Crystal, Space group, Case, Functional, Result, observed
SnGe5N8, Pm, "biaxial ε∥ = +1.2%, (001) plane", PBEsol, lattice constant a 8.198 Å; lattice constant b 3.174 Å; lattice constant c 8.173 Å; density 5.342 g/cm³; mean distance to the nearest neighbour 1.854 Å; shortest distance from N to its first shell of neighbours 1.804 Å, -
Li2MnF4 (lithium manganese fluoride), Cmmm, "biaxial ε∥ = +2%, (001) plane", PBEsol, lattice constant a 5.852 Å; lattice constant b 8.771 Å; lattice constant c 3.120 Å; density 3.004 g/cm³; mean distance to the nearest neighbour 1.905 Å; shortest distance from Li to its first shell of neighbours 1.845 Å, -
RbGdW2O8 (rubidium gadolinium tungsten oxide), C2/c, -, PBE+U, lattice constant a 11.12 Å; lattice constant b 10.85 Å; lattice constant c 7.505 Å; β of the conventional cell 130.4 °, "a = 10.695, b = 10.502, c = 7.606 Å (single crystal, 295 K, single-crystal X-ray diffraction, on the paper's own axes)"
HfTiN2 (hafnium titanium nitride), P4/nmm, -, PBE, lattice constant a 3.125 Å; lattice constant c 8.832 Å; density 9.796 g/cm³; mean distance to the nearest neighbour 2.122 Å, -
SnGeO4, P21/c, +0.75% biaxial strain in the (100) plane, PBE, lattice constant a 5.527 Å; lattice constant b 4.728 Å; lattice constant c 5.598 Å; density 6.289 g/cm³; mean distance to the nearest neighbour 1.938 Å; shortest distance from Ge to its first shell of neighbours 1.884 Å, -
Fe5Co4Ni intermetallic, Cmmm, "biaxial ε∥ = +2.4%, (001) plane", PBEsol, lattice constant a 4.035 Å; lattice constant b 20.15 Å; lattice constant c 2.731 Å; density 8.581 g/cm³; mean distance to the nearest neighbour 2.429 Å; shortest distance from Fe to its first shell of neighbours 2.426 Å, -
RbCr3F10 (rubidium chromium fluoride), Pmma, -, PBE+U, lattice constant a 7.675 Å; lattice constant b 7.498 Å; lattice constant c 6.503 Å, -
In2GaAlO6 (indium gallium aluminum oxide), Cm, -, r2SCAN, lattice constant a 12.31 Å; lattice constant b 3.196 Å; lattice constant c 5.948 Å; density 6.033 g/cm³; mean distance to the nearest neighbour 1.913 Å; β of the conventional cell 96.65 °, -
Bi2Sb2S3Se3, R3m, uniaxial strain ∥ [1-100]: +1.5%, PBE+D3(BJ), lattice constant a 4.056 Å; lattice constant c 55.28 Å; density 6.352 g/cm³; mean distance to the nearest neighbour 2.784 Å; shortest distance from S to its first shell of neighbours 2.680 Å; longest distance from S to its first shell of neighbours 2.744 Å, -
Lu2Ni3Ge5 (lutetium nickel germanide), Ibam, -, PBE, lattice constant a 9.745 Å; lattice constant b 11.44 Å; lattice constant c 5.845 Å, -
AlNbN2Br2, Pm, "biaxial ε∥ = +1%, (100) plane", PBE+D3(BJ), lattice constant a 5.611 Å; lattice constant b 3.293 Å; lattice constant c 5.720 Å; density 4.855 g/cm³; mean distance to the nearest neighbour 2.198 Å; shortest distance from N to its first shell of neighbours 1.921 Å, -
Pt4S3Se5, P3m1, -, r2SCAN+D3(BJ), lattice constant a 3.657 Å; lattice constant c 20.89 Å; density 8.725 g/cm³; mean distance to the nearest neighbour 2.463 Å; shortest distance from Se to its first shell of neighbours 2.488 Å; longest distance from Se to its first shell of neighbours 2.499 Å, -